MoSTe, 2D form, ε_biax = -1.5% in plane; DFT-LDA; lowest q = 0 optical phonon frequency ν_opt (minus sign if imaginary) 163.4 cm-1
3C-SiC (#216), under uniaxial strain of -0.5% in the [001] direction; PBE+D3(BJ) (remark: doubtful: the result may have an error that comes from the set-up or the analysis); average electron effective mass 0.30 mₑ; vs measured: unstrained SiC (3C, F-43m): electron mass 0.32 m_e (conductivity)
CsAsF6 (#148); DFT-LDA; average electron effective mass 0.85 mₑ
ordered Ba0.5Ca0.5F2 (#123), (001) biaxial strain, ε = +3%; DFT-LDA (remark: doubtful); m_h* (harmonic average over directions) 2.323 mₑ
RuIrCuNi (P4mm); DFT-LDA; density of states within about 0.2 eV of the Fermi energy 0.866 states/eV per atom; ⟨v_F⟩ 3.386 10⁵ m/s
Ba2AuSbS4 (#47); DFT (PBEsol); a 4.171 Å; b 5.373 Å; ρ 5.404 g/cm³; nearest-neighbor distance averaged over all atoms 2.731 Å; shortest Ba nearest-neighbour distance 2.868 Å; distance from Ba to its farthest first-shell neighbor 3.408 Å
CaBe2CS (#156), (0001) biaxial strain, ε_∥ = +3.6%, ε_⊥ = 0; DFT (PBE) (remark: without LO-TO splitting); highest Γ-point phonon frequency 833 cm-1
diamond-cubic Ge (Fd-3m); DFT-LDA; Voigt-Reuss-Hill Poisson ratio ν_VRH 0.197; empirically predicted hardness H_V 8.359 GPa; polycrystalline P-wave velocity 5.156 km s⁻¹; transverse acoustic velocity v_T in polycrystalline form 3.167 km s⁻¹; θ_D^el 372.2 K; vs measured: Poisson's ratio 0.27 (diamond, 300 K), Knoop hardness 780 kgf/mm² (diamond, 300 K), longitudinal speed of sound 5400 m/s, or 5.4 km/s (low frequency), transverse speed of sound 3.207 km/s (cubic, 0 K), Debye temperature 378 K (diamond, 0 K)
ordered KAgSe0.5Te0.5 (#99), under uniaxial strain of +0.8% in the [001] direction; DFT (PBEsol); calculated bandgap energy 0.48 eV
ordered In0.5Ga0.25Al0.25N (#111); MACE-MPA-0 (machine-learned potential); E_f -0.43 eV atom⁻¹
WVO4 (#113); MACE-MPA-0 (machine-learned potential) (remark: doubtful: it relaxed to a cell whose proportions differ from the given one's by over 8%); atomic volume 11.5 Å3/atom
ordered CdSe0.25Te0.75 (#121); r2SCAN meta-GGA; atomic volume 33.6 Å3/atom
TaMoC2 (#164); DFT (PBE); lowest q = 0 optical phonon frequency ν_opt (minus sign if imaginary) 138.8 cm-1
ordered Hg0.125Zn0.875Te (#6); HSE06@PBE; calculated direct band gap 1.626 eV
Fe2RhPt3Ni2 (Cmmm); SevenNet-0 (machine-learned potential); bulk modulus K 176 GPa
ordered Hg0.5Zn0.5S (#156), under uniaxial strain of +2% in the [11-20] direction; DFT (PBE); elastic strain energy 1.428 meV per atom; uniaxial stress (tension positive) 1.053 GPa
Rb2PdAgF6 (#139), under uniaxial strain of -1% in the [001] direction; PW91; calculated bandgap energy 0.00 eV
CoPd3Ni2 (#12), under uniaxial strain of -4.5% in the [001] direction; SevenNet-l3i5 (machine-learned potential); atomic volume 13.4 Å3/atom
LuInO3 (#140); DFT (PBE); ρ 8.420 g/cm³; nearest-neighbor distance averaged over all atoms 2.144 Å; a 5.783 Å; unit-cell parameter c 7.968 Å; mean distance between the indium site and the 6 closest atoms 2.125 Å; vs measured: LuInO3 (P63cm): density 8.3 g/cm³
Al5InTe3Se3, 2D form, ε_biax = +4% in plane; revPBE; calculated direct band gap 1.363 eV
SrO (#129); DFT (PBEsol); atomic volume 16.4 Å3/atom; vs measured: SrO (Fm-3m): volume 17.01 Å³/atom (diffraction)
SrCo3O4 (#1); PBE+U; E_f -1.58 eV atom⁻¹
Y2Fe2O3S3 (#115); DFT (PBEsol); density of states within about 0.2 eV of the Fermi energy 0.644 states/eV per atom; DOS spin polarization near E_F -60.29 %; largest local spin magnetic moment μ_spin 1.741 Bohr magnetons
Hf2CN (#166); DFT-LDA; atomic volume 11.6 Å3/atom
MgS2 (#166), starting from the C2/m structure; revPBE+D4 (remark: doubtful); average ε_∞ 6.101; directionally averaged long-wavelength refractive index 2.470
ZnS (#186); DFT (PBE); calculated direct band gap 2.027 eV; vs measured: ZnS (zincblende, F-43m): band gap 3.66 eV (300 K)
SiGa (#119); DFT (PBEsol) (remark: doubtful); atomic volume 16.5 Å3/atom
Li4TaBiV2O12 (#146), (0001) biaxial strain, ε = +0.8%; DFT (PBEsol); calculated direct band gap 1.575 eV
CuTlO2 (#123), pressure: 12 GPa, input structure: P4/mmm; SevenNet-0 (machine-learned potential); atomic volume 11.7 Å3/atom
beta′-MoO3 (#14), (001) biaxial strain, ε = -0.5%; MACE-MPA-0 (machine-learned potential) (remark: doubtful); elastic strain energy 0.140 meV per atom; mean in-plane stress (negative in compression) -0.342 GPa
FeSbO4 (Cmmm), +1.2% uniaxial strain along [010]; MACE-MPA-0 (machine-learned potential); highest Γ-point phonon frequency of the simulation cell 646.8 cm-1; elastic strain energy 1.025 meV per atom; uniaxial stress (tension positive) 2.335 GPa
W2TeO9 (#65); r2SCAN meta-GGA; E_f -1.81 eV atom⁻¹